{"compound": "tetragonal Hg₂GeTe₄", "space_group": "I4̄, #82", "system": "+2.25% shear strain between [001] and [100]", "method": "PBEsol", "remark": "doubtful: the gap is so narrow that the bands may be crossed or inverted", "calculated band gap [eV]": 0.0, "experiment": "unstrained Hg2GeTe4 (I-4): band gap = 0.4 eV (polycrystal, Goldsmid-Sharp estimate from the measured Seebeck maximum)"}
{"compound": "rhombohedral MgGaInO₄", "space_group": "R3m, #160", "method": "PET-MAD-S 1.6 (machine-learned potential)", "volume [Å³/atom]": 12}
{"compound": "Hf5SnSe12", "space_group": "F222", "method": "HSE06", "calculated band gap [eV]": 0.8}
{"compound": "CaAuF5", "space_group": "P-1", "system": "+1% biaxial strain in the (001) plane", "method": "HSE06", "calculated smallest direct gap [eV]": 4.566}
{"compound": "rhombohedral KCsH₂", "space_group": "R3m, #160", "system": "on the lattice of RbKH2", "method": "r²SCAN", "static dielectric constant": 7}
{"compound": "monoclinic ZnHgMg₂Te₃Se", "space_group": "Pm, #6", "method": "LDA", "mean electron effective mass [m_e]": 0.10}
{"compound": "orthorhombic AlPt₂Sc₃", "space_group": "Immm, #71", "method": "r²SCAN", "density of states within about 0.2 eV of the Fermi level [states/eV per atom]": 0.612}
{"compound": "Ca2La4PdPt5", "space_group": "I4/mmm", "method": "PBEsol", "longitudinal speed of sound in a polycrystal [km/s]": 3.315, "transverse speed of sound in a polycrystal [km/s]": 1.577, "elastic Debye temperature [K]": 186.8}
{"compound": "trigonal Ta₂RbNaS₄", "space_group": "P3̄m1, #164", "method": "PBEsol", "remark": "without LO-TO splitting", "highest zone-center phonon frequency [cm-1]": 386}
{"compound": "tetragonal NbSiSb", "space_group": "P4/nmm, #129", "method": "PBEsol", "formation energy [eV/atom]": -0.5}
{"compound": "orthorhombic iron monoaluminide (FeAl)", "space_group": "Imma, #74", "system": "+2% biaxial strain in the (001) plane", "method": "PBEsol", "net magnetic moment [μB/atom]": 0.9}
{"compound": "rhombohedral Zn₂Mg₂S₃Te", "space_group": "R3m, #160", "system": "+0.75% biaxial strain in the (0001) plane", "method": "PBEsol", "volume [Å³/atom]": 23}
{"compound": "Pb2HgSn3Se6", "space_group": "C2/m", "system": "-1% uniaxial strain along [010]", "method": "PET-MAD-S 1.6 (machine-learned potential)", "volume [Å³/atom]": 28}
{"compound": "gamma′-Ni₃Ti", "method": "r²SCAN", "density of states within about 0.4 eV of the Fermi level [states/eV per atom]": 0.686}
{"compound": "cubic AlNiRuSc", "space_group": "F4̄3m, #216", "method": "r²SCAN", "formation energy [eV/atom]": -0.7}
{"compound": "rhombohedral Ga₂In₃As₄Sb", "space_group": "R3m, #160", "system": "at 3 GPa", "method": "PET-OMAD-S (machine-learned potential)", "volume [Å³/atom]": 26}
{"compound": "monoclinic PbSn₃O₈", "space_group": "Pm, #6", "method": "OFR2", "remark": "doubtful: it includes the strain energy of another functional's geometry", "energy of mixing from PbO2 and SnO2 in the Pnma structure [meV/atom]": 10.68}
{"compound": "ScAlPAs", "space_group": "R3m", "system": "-0.5% biaxial strain in the (11-20) plane", "method": "MS-B86bl", "energy relative to the unstrained cell [meV/atom]": 0.456, "mean in-plane stress, positive in tension [GPa]": -0.573}
{"compound": "trigonal Y₃SeS₂", "space_group": "P3̄m1, #164", "method": "PBEsol", "density of states within about 0.2 eV of the Fermi level [states/eV per atom]": 0.469, "shear modulus (Hill average) [GPa]": 43.95, "Young's modulus (Hill average) [GPa]": 114.5, "elastic constant C11 [GPa]": 154.7, "elastic constant C12 [GPa]": 52.37, "elastic constant C13 [GPa]": 82.94}
{"compound": "tetragonal ScCeSi", "space_group": "I4/mmm, #139", "method": "HSE06", "net magnetic moment [μB/atom]": 0.7}
{"compound": "orthorhombic NiCa₂P", "space_group": "Amm2, #38", "method": "HSE06", "remark": "doubtful: it includes the strain energy of another functional's geometry", "formation energy [eV/atom]": -0.7}
{"compound": "cubic TaHf₃CN₃", "space_group": "Pm3̄m, #221", "method": "OFR2", "volume [Å³/atom]": 11}
{"compound": "tetragonal NiRuSc₂", "space_group": "P4/mmm, #123", "system": "at 10 GPa", "method": "PBEsol", "volume [Å³/atom]": 15}
{"compound": "ScAgAlSn", "space_group": "Pmmm", "method": "WC", "density of states within about 0.2 eV of the Fermi level [states/eV per atom]": 0.342, "mean Fermi velocity [10⁵ m/s]": 7.325}